Calculated properties

Calculations on Pb3SeO6 (space group Cmcm) (lattice parameters set to Pb3SO6 values) with HSE06@PBE yield a calculated Eg^dir of 2.963 eV.
Calculations on tetragonal barium titanium oxide (-1.2% (110) biaxial strain) with HSE yield a calculated Eg^dir of 3.722 eV. When unstrained BaTiO3 (P4mm) is measured, the smallest direct gap is 3.05 eV (298 K, optical absorption).
With HSE, we obtain for a sheet of WTe2 a calculated Eg^dir of 1.673 eV.
Calculations on Ru2GeSi (space group P2_1) with GGA-PBE (remark: doubtful: the gap is so narrow that the bands may be crossed or inverted) yield a calculated Eg^dir of 0.274 eV. When RuSi0.5Ge0.5 (alloy, P213) is measured, the band gap is 0.2 eV (electrical transport).
With GGA-PBEsol, we obtain for a 2D slab of SnGeSb4Se8 a calculated Eg^dir of 0.649 eV.
With HSE, we obtain for ZnO (space group F-43m) a calculated Eg^dir of 2.227 eV. In experiments on it, the band gap is 3.27 eV (zinc blende).
With rev-vdW-DF2, we obtain for SnGe3Se2Te2 (space group Pm) (-0.5% (001) biaxial strain) a calculated Eg^dir of 0.507 eV.
With PBE0, we obtain for Mo2SSeTe2 (space group P3m1) (-1% (0001) biaxial strain) (remark: doubtful) a calculated Eg^dir of 1.281 eV.
With GGA-PBE, we obtain for rutile germanium oxide (space group P4_2/mnm) (+3% shear deformation between [110] and [001]) a calculated Eg^dir of 1.238 eV. When unstrained GeO2 (rutile, P42/mnm) is measured, the optical gap is 5.35 eV (direct-allowed transition).
With HSE, we obtain for Sc2GaAlO6 (space group P-6m2) (at a pressure of 4 GPa) a calculated Eg^dir of 5.550 eV.
With HSE06@PBE, we obtain for La2YTaO7 (space group Cmmm) a calculated Eg^dir of 4.969 eV.
With HSE06@PBE, we obtain for GeSiO4 (space group Cmmm) a calculated Eg^dir of 4.627 eV.
Calculations on CaZn2P2 (space group P-3m1) (-1.5% (11-20) biaxial strain) with GLLB-SC yield a calculated Eg^dir of 1.499 eV.
Calculations on SiGe3O8 (space group C2) (+2% uniaxial strain along [100]) with r²SCAN yield a calculated Eg^dir of 4.571 eV.
Calculations on a 2D slab of molybdenum diselenide with HSE06@PBE yield a calculated Eg^dir of 2.095 eV.
Calculations on BaSrZr2O6 (space group Cmmm) with optB88-vdW yield a calculated Eg^dir of 3.471 eV.